Computed values

Calculations on Sc4InAl (P-6m2) with DFT (r2SCAN) yield a 11 component of the elastic stiffness tensor in Voigt notation of 137 GPa, a 12 component of the elastic stiffness tensor in Voigt notation of 64.7 GPa, a 13 component of the elastic stiffness tensor in Voigt notation of 26.2 GPa, a 33 component of the elastic stiffness tensor in Voigt notation of 145 GPa and a 44 component of the elastic stiffness tensor in Voigt notation of 48.7 GPa.

With r2SCAN+rVV10, we obtain for TlSe-type GaInTe2 (I4/mcm) a CIELAB lightness L* of 74, an a* (CIELAB colour) of 0.00, a color parameter b* of -5 and a chroma C* of 5.

With r2SCAN+rVV10, we obtain for monoclinic C4H10CuN12 (P2_1/c) an average Bader volume of Cu of 10.5 Å3, an average Bader volume of C of 7.1 Å3, an average Bader volume of N of 12.0 Å3 and an average Bader volume of H of 4.6 Å3.

With DFT (r2SCAN), we obtain for rhombohedral Ca2Zn15Al2 intermetallic (R-3m) an average imaginary part of the interband relative permittivity (800–2500 nm) of 61.

Calculations on FeCu2Zn (P4mm) with DFT (r2SCAN) yield a mean Bader charge on iron atoms of 0.19 e, a mean Bader charge on copper atoms of -0.11 e and a mean Bader charge on zinc atoms of 0.02 e.

Calculations on cubic Rh2ZnSn intermetallic (Fm-3m) with DFT (r2SCAN) yield a DOS at the Fermi level of 0.53 per eV per atom.

Calculations on pseudo-orthorhombic Al2CaSi2O8 with r2SCAN + SOC yield a valence-band spin splitting of 0.00 meV and a spin-splitting energy ΔE (CB) of 0.00 meV.

With DFT (r2SCAN), we obtain for Ca2ScIr4Ge3 (P-4m2) an unscreened plasma frequency of 3.24 eV, a square root of the mean-square Fermi velocity of 4.36 ×10⁵ m/s, a ρ0λ product of 20.9 ×10⁻¹⁶ Ω m², a smallest principal plasma frequency of 2.69 eV, a Drude plasma energy (maximum over directions) of 3.49 eV and a resistivity scaling figure of merit ρλ for the best axis of 17.7 ×10⁻¹⁶ Ω m².

In the lab, CH7N7O4 (Pc) shows a volume of 9.59 Å³/atom (293 K, diffraction). Calculations on monoclinic CH7N7O4 (Pc) with r2SCAN+rVV10 yield a volume of 8.8 Å³ per atom.

With r2SCAN+U shifted to the HSE06 gap, we obtain for orthorhombic NaCa2MoF8 (sodium calcium molybdenum fluoride) (Cmmm) a refractive index at 589 nm for light polarized along a of 1.47, a refractive index along the b axis at 589 nm of 1.48 and a refractive index at 589 nm for light polarized along c of 1.50.

Calculations on rhombohedral Rb4NaPa3Se8 (rubidium sodium protactinium selenide) (R-3m) with r2SCAN+rVV10 yield a volume of 31.5 Å³ per atom.

Calculations on Sc3SnO (Pm-3m) with DFT (r2SCAN) (remark: metallic, and in good metals electrons carry most of the heat) yield a Pugh's ratio B/G of 3.28, a longitudinal wave velocity of 5.44 km s⁻¹, a transverse acoustic velocity of 2.53 km s⁻¹, an average elastic wave velocity vm of 2.85 km s⁻¹, a characteristic Debye temperature Θ of 328 K and a minimum phonon thermal conductivity of 0.87 W/(m·K).

With DFT (r2SCAN), we obtain for orthorhombic YGa5 intermetallic (Cmmm) an absorptive part of the interband relative permittivity at 3 eV of 15 and an absorptive part of the interband relative permittivity at 5 eV of 4.5.

Calculations on tetragonal LaIr2Zn9 intermetallic (I4_1/amd) with DFT (r2SCAN) yield a CIELAB lightness L* of 80, an a* (CIELAB colour) of 1, a color parameter b* of 0.00 and a chroma C* of 1.

Calculations on LiSO3F (C2/m) with r2SCAN+rVV10 yield a ΔHf of -1.96 eV per atom.

Calculations on Yb(HF)(BF4)2F (P21/m) with DFT (r2SCAN) yield a volume of 10.8 Å³ per atom.